Calculated properties

Al5InP3Sb3 (space group P3m1, No. 156), (0001)-plane biaxial strain: -1.6% | mBEEF | volume per atom: 24.8 A^3/atom
zinc aluminum selenide (ZnAl2Se4) (space group R3m, No. 160) | optB88-vdW | volume per atom: 23.9 A^3/atom; vs experiment: ZnAl2Se4 (I-4): volume = 23.58 Å³/atom (diffraction)
PrLiS2 (space group R-3m, No. 166) | PBEsol | volume per atom: 20.8 A^3/atom
FeMnSe3 (space group P21/m) | PET-OMat-S (machine-learned potential) | volume per atom: 18.7 A^3/atom
Ag5Ba (space group P6/mmm, No. 191) | PBEsol | volume per atom: 21.6 A^3/atom; vs experiment: volume = 21.94 Å³/atom (diffraction)
NaClF (space group I4/mmm, No. 139) | BEEF-vdW | volume per atom: 18.6 A^3/atom
PbGeBr4 (space group C2, No. 5) | r²SCAN+rVV10 | volume per atom: 32.8 A^3/atom
NbVO4 (space group Cmmm, No. 65) | r2SCAN | volume per atom: 11.0 A^3/atom
HfSn4S4Se6 (space group P3m1), +1% biaxial strain in the (0001) plane | rev-vdW-DF2 | volume per atom: 25.0 A^3/atom
B6P5Sb (space group Cm, No. 8) | PBEsol | volume per atom: 12.5 A^3/atom
Al2BaGeO6 (space group R-3, No. 148) | PBEsol | volume per atom: 13.1 A^3/atom
Pd4Os3 (space group C2/m, No. 12) | PBEsol | volume per atom: 14.2 A^3/atom